First-principles data

ZrCrN2 [P4/mmm], biaxially strained by +1.5% in the (001) plane by PBE → magnetic moment 0.75 μB/atom
La2FeScO6 [R-3] by LDA (VWN) → magnetic moment 0.43 μB/atom
KEuHfNbO6 [F-43m] by PBEsol → magnetic moment 0.70 μB/atom
Fe2Co3Pt [Cmmm], biaxially strained by -2% in the (001) plane by PBE → magnetic moment 1.85 μB/atom
MnFe4Co3 [Pm] by LDA → magnetic moment 2.06 μB/atom
Al2MnAg [P4/mmm] by LDA → magnetic moment 0.47 μB/atom
CdMnSe2 [Cm] by LDA → magnetic moment 0.00 μB/atom
LiSbCr2O6 [Cmm2] by PBE+U → magnetic moment 0.40 μB/atom
ZrVSe2Te2, sheet by LDA (remark: doubtful) → magnetic moment 0.13 μB/atom
CrOCl, ultrathin sheet by BLYP → magnetic moment 1.00 μB/atom
Li6CuCrF12 [R-3] by r2SCAN → magnetic moment 0.05 μB/atom
PbRuS4 [Cmmm] by PBE → magnetic moment 0.00 μB/atom
Ca2CoAlO5 [Ima2] by r2SCAN → magnetic moment 0.00 μB/atom
double perovskite La2CrFeO6 [R-3], -3% [1-100] uniaxial strain by PBEsol → magnetic moment 0.20 μB/atom
FePdNi2 [P4/mmm] by LDA → magnetic moment 1.14 μB/atom
VNbO4 [Cmmm], ε_biax = +3.6% in the (001) plane, all other strains zero by PBEsol → magnetic moment 0.30 μB/atom
FeNiB2 [Amm2], uniaxial ε_[010] = +2%, ε⊥ = 0 by r2SCAN → magnetic moment 0.37 μB/atom
Ruddlesden-Popper Sr2MnO4, +1% [110] uniaxial strain by r2SCAN → magnetic moment 0.00 μB/atom
Ti3In2MnO9 [C2/m] by r2SCAN → magnetic moment 0.33 μB/atom
V2In4O9 [Pbam] by r2SCAN → magnetic moment 0.00 μB/atom
KNaVF6 [F-43m], biaxially strained by +1% in the (001) plane by PBEsol → magnetic moment 0.11 μB/atom
NiFe2Cr2O8 [Cmce] by r2SCAN → magnetic moment 0.62 μB/atom
PdFe [P-6m2], constrained to the CoFe lattice by PBEsol (remark: doubtful) → magnetic moment 1.01 μB/atom [expt.: unstrained Fe0.5Pd0.5 (alloy, Fm-3m): saturation moment per atom 1.604 μB]
RhCo2 [P-3m1], biaxially strained by +1% in the (0001) plane by PBEsol → magnetic moment 1.15 μB/atom
Co2PtNi2 [R-3m], biaxially strained by -0.8% in the (0001) plane by PBE → magnetic moment 1.03 μB/atom
Ni3Al2 [P4/mmm] by PBE → magnetic moment 0.02 μB/atom
HfVSe4 [P-3m1] by PBE+D3(BJ) → magnetic moment 0.18 μB/atom
VSnO4 [Cmmm] by PBE+U → magnetic moment 0.17 μB/atom
MnSiSb2 [P3m1], +3% biaxial strain in the (0001) plane by PBEsol → magnetic moment 0.91 μB/atom
NbCrSe2 [P-6m2], biaxially strained by -2% in the (10-10) plane by PBEsol (remark: not the ground state) → magnetic moment 1.04 μB/atom
Co5Ni3Si2Ge2 [Pmm2] by PBE → magnetic moment 0.08 μB/atom
Hf2FePt3 [R-3m] by LDA → magnetic moment 0.30 μB/atom